First-principles data

antifluorite potassium sulfide, 1.5 GPa by PBEsol+D3(BJ) -> volume per atom 29.3 Å3/atom [experiment: K2S (Fm-3m) at ambient pressure: volume = 33.65 Å³/atom (diffraction)]
V3Co (Pm-3n) by r2SCAN -> volume per atom 12.3 Å3/atom
ScAuGe (P63mc) by PBE -> volume per atom 19.0 Å3/atom [experiment: volume = 18.34 Å³/atom (diffraction)]
Cs3KCl4 (Pm-3m) by PBEsol -> volume per atom 39.1 Å3/atom
SrLi (Pm-3m) by PET-OMat-S (machine-learned potential) -> volume per atom 38.1 Å3/atom
ZrTi2C3 (P-3m1) by WC -> volume per atom 10.9 Å3/atom
bct tin (I4/mmm) by PBE -> volume per atom 27.8 Å3/atom [experiment: volume = 29.51 Å³/atom (diffraction)]
fcc lead by PBEsol -> volume per atom 29.8 Å3/atom [experiment: volume = 30.32 Å³/atom (diffraction)]
Al4NAs3 (I-42m) by PET-OMAD-S (machine-learned potential) -> volume per atom 18.9 Å3/atom
Mo2SbP (P-6m2) by PET-MAD-S 1.6 (machine-learned potential) -> volume per atom 16.8 Å3/atom
Si2GeSn (Fmm2) by r2SCAN -> volume per atom 25.4 Å3/atom
C15 ZrMo2 (Fd-3m), (001) in-plane biaxial strain of -1.2% by EAM (force field) -> volume per atom 17.9 Å3/atom [experiment: unstrained ZrMo2 (Fd-3m): volume = 18.20 Å³/atom (diffraction)]
TaMo (Cmmm) by PBE -> volume per atom 16.9 Å3/atom
zinc blende tin carbide by r2SCAN -> volume per atom 16.2 Å3/atom
cubic double perovskite barium magnesium tungstate, 10 GPa by PBEsol -> volume per atom 12.4 Å3/atom [experiment: Ba2MgWO6 (Fm-3m) at ambient pressure: volume = 13.32 Å³/atom (diffraction)]
NaCl-type scandium arsenide, (001) in-plane biaxial strain of -2.4% by PBEsol -> volume per atom 19.0 Å3/atom [experiment: unstrained ScAs (Fm-3m): volume = 20.39 Å³/atom (diffraction)]